First-principles data

compound; symmetry; system; method; remark; result; observed
NiPtGeSi; #31; -1.5% uniaxial strain along [010]; GGA-PBEsol; -; "a-axis length 3.543 Å; cell parameter along the b axis 5.427 Å; c-axis length 5.846 Å; calculated density 10.47 g/cm^3; ⟨d_NN⟩ 2.400 Å; shortest Ni nearest-neighbour distance 2.381 Å"; -
orthorhombic silicon(IV) selenide; -; -; GW (G0W0@PBE); -; calculated E_gap 2.8 eV; SiSe2 (phase not stated): band gap = 2.4 eV
TaVGe4; #26; -; DFT-LDA; -; density of states within about 0.4 eV of the Fermi energy 0.583 states/eV per atom; -
InTi3; #194; on the lattice of Ti3Al; DFT-LDA; doubtful; density of states within about 0.2 eV of the Fermi energy 0.788 states/eV per atom; -
Cs4ClBr3; #65; -; HSE06@PBE; -; calculated E_gap 5.4 eV; -
PtMoTi2Si4; #6; +3% biaxial strain in the (001) plane; PET-OMAD-S (machine-learned potential); -; "total energy per atom referenced to zero strain 18.73 meV per atom; mean in-plane stress (negative in compression) 5.884 GPa"; -
Al2SeS; #164; -; PBE+D3(BJ); -; E_form -0.8 eV per atom; -
zirconium disulphide; #225; -; revPBE; doubtful; density of states within about 0.2 eV of the Fermi energy 0.125 states/eV per atom; -
BiInAu4; #187; at 8 GPa; GGA-PBE; -; density of states within about 0.2 eV of the Fermi energy 0.344 states/eV per atom; -
gamma′-Co3Ta; -; -1.5% biaxial strain in the (110) plane; EAM (force field); -; mean atomic volume 12 Å^3/atom; unstrained Co3Ta (Pm-3m): volume = 12.36 Å³/atom (diffraction)
MoWSe3Te; #156; -2.4% biaxial strain in the (0001) plane; PBE+D3(BJ); -; "harmonic average of the effective mass of holes over crystal directions 1.780 m0; total energy per atom referenced to zero strain 16.84 meV per atom; mean in-plane stress (negative in compression) -5.525 GPa"; -
AlGa2N3; #156; +4.5% biaxial strain in the (0001) plane, other dimensions held; GW (G0W0@PBE); -; calculated minimum direct band gap 2.750 eV; AlGa2N3 (alloy, P63mc): band gap = 4.09 eV (film, photoluminescence peak)
Cd2AsCl; #160; -; PET-OMAD-S (machine-learned potential); -; "elastic stiffness c44 4.57 GPa; Poisson's ratio (Hill) 0.372; longitudinal sound velocity v_l (polycrystalline) 2.902 km s⁻¹; S-wave velocity of the polycrystalline material 1.310 km s⁻¹; Θ_D (elastic) 143.2 K"; -
NbInO3; #155; on the lattice of InVO3; r²SCAN; -; density of states within about 0.2 eV of the Fermi energy 0.316 states/eV per atom; -
CrNb3N4; #44; -; PET-MAD-S 1.6 (machine-learned potential); -; mean atomic volume 10 Å^3/atom; -
TiZrI8; #3; -; PBE+D3(BJ); doubtful; CBM effective mass 2.56 m0; -
Al4Se3S; #156; -; r²SCAN; -; CBM effective mass 0.79 m0; -
B1 scandium(III) nitride; -; +1% biaxial strain in the (111) plane; GGA-PBE; -; "total energy per atom referenced to zero strain 3.136 meV per atom; mean in-plane stress (negative in compression) 4.517 GPa"; -
tetradymite-type Sb2SeTe2; R-3m; -0.8% biaxial strain in the (0001) plane; PET-OMat-S+D3(BJ) (machine-learned potential); without LO-TO splitting; highest phonon wavenumber at q = 0 (without LO–TO splitting) 185 cm-1; unstrained Sb2SeTe2 (rhombohedral tetradymite-type, R-3m): highest zone-centre phonon = 168 cm⁻¹ (300 K, polarised micro-Raman)
yttrium vanadate; #141; -; GGA-PBEsol; -; static relative permittivity 12; static permittivity = 11.03 (polycrystal, microwave TE01δ resonator)
GaInCu2S4; #82; -; DFT-LDA; -; E_form -0.7 eV per atom; -
Cu6Pt; #166; at 2.5 GPa; MEAM (force field); -; mean atomic volume 12 Å^3/atom; -
BiFeCl; #31; -; GGA-PBEsol; -; "density of states within about 0.2 eV of the Fermi energy 0.803 states/eV per atom; spin polarization near the Fermi level -41.92 %; highest spin moment of any atom 2.615 μB"; -
GaSbP2; P-4m2; on the lattice of GaAlP2; GGA-PBE; -; density of states within about 0.2 eV of the Fermi energy 0.583 states/eV per atom; -
silicon(IV) oxide; #5; -; GGA-PBEsol; -; mean atomic volume 17 Å^3/atom; SiO2 (P3121): volume = 12.58 Å³/atom (diffraction)
Ga3AlP2As2; Cm; +1.5% uniaxial strain along [001]; HSEsol; -; calculated E_gap 1.7 eV; -
CdSnO3; R32; -; GGA-PBEsol; -; "a-axis length 5.581 Å; c-axis length 14.42 Å; calculated density 7.151 g/cm^3; ⟨d_NN⟩ 2.115 Å; shortest distance between tin and a neighbouring atom 2.071 Å"; CdSnO3 (perovskite type, Pnma): density = 7.615 g/cm³ (X-ray cell volume)
In2Sc5N7; #12; -; B3LYP; -; calculated minimum direct band gap 2.375 eV; -
HfTa5C3Si3; #8; -; SevenNet-0 (machine-learned potential); -; E_form -0.5 eV per atom; -
HgCdS2; #31; -; PBEsol+D3; -; mean atomic volume 25 Å^3/atom; -
W3NbTe8; #25; -; r²SCAN; doubtful: it includes the strain energy of another functional's geometry; E_form -0.2 eV per atom; -
PbSi3; P-3m1; -; GGA-PBEsol; -; "calculated density 4.999 g/cm^3; ⟨d_NN⟩ 2.430 Å; a-axis length 4.057 Å; c-axis length 13.58 Å; average distance from the Pb site to its 4 nearest neighbors 2.603 Å"; -